formula	symmetry	case	theory	remark	result	experiment
Al3BNP3	Cm	S substituting for N, 25% S	HSE06 hybrid DFT	-	calculated largest E_g near the Fermi energy 1.098 eV; calculated HOMO-LUMO energy gap ΔE_HL 0.000 eV	-
Zn2PN3	Cmc21	Sn substituting for Zn, 1 in 12	HSE06 hybrid DFT	-	calculated largest E_g near the Fermi energy 2.254 eV; calculated HOMO-LUMO energy gap ΔE_HL 2.254 eV	undoped Zn2PN3 (Cmc21): band gap = 4.2 eV (powder, N K-edge X-ray emission and absorption spectroscopy)
HgCuF5	No. 2	-	MN15	doubtful	calculated largest E_g near the Fermi energy 3.618 eV	-
Ga4Al3Sb7	R3	-	r2SCAN meta-GGA	-	calculated largest E_g near the Fermi energy 1.038 eV; calculated HOMO-LUMO energy gap ΔE_HL 1.038 eV	-
ordered In0.6Al0.4P	No. 8	neutral indium vacancy (site 2 of 3), 30-atom host supercell	r2SCAN meta-GGA	-	calculated largest E_g near the Fermi energy 1.305 eV; calculated HOMO-LUMO energy gap ΔE_HL 0.072 eV	In0.6Al0.4P (alloy, P63mc): band gap = 2.23 eV (nanostructure, 300 K, photoluminescence)
In3Si3PTe8	No. 12	well-separated dopants	PBEsol+D3(BJ)	-	calculated largest E_g near the Fermi energy 0.359 eV; calculated HOMO-LUMO energy gap ΔE_HL 0.000 eV	-
BaH4O2Br2	No. 15	neutral oxygen vacancy, 36-atom host supercell	AM05	-	calculated largest E_g near the Fermi energy 4.499 eV; calculated HOMO-LUMO energy gap ΔE_HL 4.499 eV	-
Ca2LaNbO6	R3	-	LC-ωPBE	-	calculated largest E_g near the Fermi energy 10.98 eV; calculated HOMO-LUMO energy gap ΔE_HL 10.98 eV	-